Calculated properties

Pb5S4Se (I4/mmm, #139) (at 4.5 GPa) was studied in MACE-MPA-0 (machine-learned potential), where its volume equals 25.8 Å³ per atom.
CoSe (P6_3/mmc, #194) (at 6 GPa) was studied in PET-OMat-S (machine-learned potential), where its volume equals 14.0 Å³ per atom. When CoSe (P63/mmc) at ambient pressure is measured, the volume is 15.12 Å³/atom (diffraction).
Bi2GaIn (P3m1, #156) was studied in SevenNet-l3i5 (machine-learned potential), where its volume equals 36.6 Å³ per atom.
Within PET-OMat-S (machine-learned potential), NaCoZr2F11 (C2/m) (-1% uniaxial strain along [010]) is found to have a volume of 14.6 Å³ per atom. Experimentally, unstrained NaCoZr2F11 (C2/m) has a volume of 13.98 Å³/atom (293 K, diffraction).
Ga4AsSb3 (P-4m2, #115) was studied in DFT-PBE, where its volume equals 28.5 Å³ per atom.
paraguanajuatite (Bi2Se3) was studied in PBE+D3(BJ), where its volume equals 28.1 Å³ per atom. When Bi2Se3 (R-3m) is measured, the volume is 28.38 Å³/atom (diffraction).
Within SevenNet-0 (machine-learned potential), LaVO3 (Pnma) is found to have a volume of 12.7 Å³ per atom. In the lab, it shows a volume of 12.11 Å³/atom (diffraction).
Within DFT-PBEsol, NiCoB2 (P2_1/m, #11) (under uniaxial strain of -1.6% in the [001] direction) is found to have a volume of 7.7 Å³ per atom.